{"formula": "tetragonal In2GaSb3", "sg": "I-4m2", "xc": "DFT (PBE)", "a-axis length [Å]": 4.596, "lattice constant c [Å]": 19.49, "ρ [g/cm³]": 5.362, "mean nearest-neighbor separation [Å]": 2.794, "shortest interatomic contact [Å]": 2.736}
{"formula": "orthorhombic NiAsP", "sg": "Pca21", "xc": "DFT (PBEsol)", "a-axis length [Å]": 5.551, "lattice parameter b [Å]": 5.555, "lattice constant c [Å]": 5.552, "ρ [g/cm³]": 6.386, "mean nearest-neighbor separation [Å]": 2.273, "average distance between As and its 4 nearest neighbours [Å]": 2.360}
{"formula": "cubic calcium titanium trioxide", "case": "neutral Ti-on-Ca antisite defect, 40-atom cell, from the pure elements", "xc": "SevenNet-0 (machine-learned potential)", "E_f [eV]": 4.25}
{"formula": "B2NAs", "sg": "Pm", "xc": "r2SCAN+D3(BJ)", "D(E) averaged from about 0.4 eV below to about 0.4 eV above EF [states/eV per atom]": 0.124}
{"formula": "rhombohedral tantalum disulphide (TaS2)", "sg": "R-3m", "xc": "LDA+SOC", "D(E) averaged from about 0.2 eV below to about 0.2 eV above EF [states/eV per atom]": 0.508, "Fermi velocity averaged over the Fermi surface [10⁵ m/s]": 5.118}
{"formula": "(10-10)-oriented rhombohedral MgZnO2 surface", "sg": "R-3m", "case": "3.5 Å film", "xc": "HSE06@PBE", "calculated direct gap Eg,dir [eV]": 2.951, "experiment": "MgZnO2 (alloy, P63mc): band gap = 4.5 eV (film)"}
{"formula": "(100)-oriented orthorhombic Nb2MoN3 surface", "sg": "Cmcm", "case": "4.4 Å film", "xc": "r2SCAN+D3(BJ)-ATM", "work function [eV]": 4.02}
{"formula": "VSnS4", "sg": "C2/m", "case": "sheet, 1 layer", "xc": "PBE+D3(BJ)", "D(E) averaged from about 0.2 eV below to about 0.2 eV above EF [states/eV per atom]": 0.446, "spin polarization P close to the Fermi level [%]": 70.28, "maximum local spin moment [μB]": 0.825}